DFT results

[G0W0 with the Bethe-Salpeter equation (from r²SCAN)] Mg2ZnS3 (Cc): calculated optical gap E_opt from G_0W_0 plus the Bethe-Salpeter equation = 4.63 eV, lowest direct excitonic transition energy from G₀W₀ and the Bethe–Salpeter equation = 4.63 eV, calculated binding energy of the exciton associated with the optical gap = 0.20 eV
[DFT-r2SCAN] Ag2CdSnSe3S (Cm): formation energy = -0.4 eV atom⁻¹
[DFT-r2SCAN] Ca2Rh3Si (R-3m): modulus of rigidity = 56 GPa, Young's modulus = 147 GPa
[DFT-r2SCAN] In5Se8 (P-42m): theoretical density = 5.00 g cm⁻³, formation energy ΔEcp relative to the most competing phases = 69 meV atom⁻¹, cohesive energy Ec = 3.07 eV atom⁻¹, total DOS at the Fermi energy = 0.19 per eV per atom
[DFT-r2SCAN] ordered Ga1.5Al0.5O3 (R-3): phonon thermal conductivity κph in the direction where it is highest, from the Boltzmann equation with r2SCAN at room temperature = 14.32 W/(m K)
[DFT-r2SCAN] KPb4Se5 (C2/m): formation energy = -0.7 eV atom⁻¹
[MPB, on r²SCAN with the gap of HSE06] gold(I) sulfide (Pn-3m): smallest centre-to-centre separation of a waveguide pair at λ = 1550 nm = 1494 nm
[r²SCAN+rVV10] Na2Sn4O9 (P-3c1): formation energy = -1.9 eV atom⁻¹
[vdW-DF-cx] tetradymite (Bi2Te2S) (R-3m): cell volume per atom = 31 Å³ per atom [expt.: volume = 32.29 Å³/atom (diffraction)]
[r²SCAN+D4] diyttrium carbide electride (R-3m): theoretical density = 4.57 g cm⁻³, formation energy ΔEcp relative to the most competing phases = -63 meV atom⁻¹, total DOS at the Fermi energy = 0.41 per eV per atom
[DFT-r2SCAN] aurihydrargyrumite (Au6Hg5): width of the spectral range with hyperbolic behavior = 0.00 eV, chroma √(a*² + b*²) = 3.8, CIE 1976 lightness (L*) = 90, color coordinate a* = 1, b* = 4, lowest of the three principal plasma energies = 4.43 eV
[r²SCAN+rVV10] ordered CdGe0.5Si0.5As2 (I-4), (114) slab: surface energy = 0.8 J m⁻²
[r²SCAN's bands fitted to HSE06's (with spin-orbit coupling)] GaAl2N3 (Cmc21), temperature: 600, bands: hse06, carriers: holes, doping: 19: E_CBM − E_VBM of the bands used (HSE06+SOC) = 4.78 eV
[r²SCAN+rVV10] Cd2SeS (Pna21): formation energy = -0.8 eV atom⁻¹
[the Boltzmann equation for a metal (on r²SCAN's electron-phonon coupling, with PBEsol's spin-orbit correction)] TaMoTe4 (Pmn21): electron MFP at room temperature (r²SCAN, incl. SOC correction if any) = 4.1 nm, phonon contribution to the electrical resistivity at room temperature at the r2SCAN level, with any spin-orbit coupling (SOC) correction included = 97.46 micro-ohm cm, ρ(300 K) for 8 nm × 8 nm wire (r2SCAN, SOC-corrected where applicable) = 66.7 micro-ohm cm, r2SCAN Drude scattering time τ of electrons at room temperature, including any SOC correction = 11.1 fs, ρ_max/ρ_min over crystal directions = 7.48, intrinsic (phonon-limited) resistivity along the easy transport direction at room temperature = 50.59 micro-ohm cm
[r²SCAN+rVV10] Nb8Fe (Fmmm), (010) slab: surface energy = 2.8 J m⁻²
[anisotropic Eliashberg theory in r²SCAN] La3Os (Pnma): Tc within anisotropic Migdal-Eliashberg theory at the r2SCAN level = 6.2 K
[DFT-r2SCAN] Ba3MoO6 (P21/c): modulus of rigidity = 31 GPa, Young's modulus = 84 GPa
[DFT-HSE06] ordered Cs0.6Na0.4Cl (Immm): formation energy = -2.0 eV atom⁻¹
[revTPSS] KNi2Se2 (I4/mmm): formation energy = -0.5 eV atom⁻¹
[r²SCAN+rVV10] anti-bixbyite magnesium phosphide, (111) slab: IP = 4.5 eV
[r²SCAN, of the electrons alone, at long wavelengths] Cu2MgSiSe4 (Pmn21): birefringence = 0.104, refr. index = 2.653
[r²SCANh] RbPd3O6 (C2/m): calculated energy gap = 1.6 eV
[an optimally tuned hybrid (PBE-based, with a spin-orbit correction)] Lu2MoO6 (C2/c): calculated Eg^dir − Eg (optimally tuned hybrid) = 0.01 eV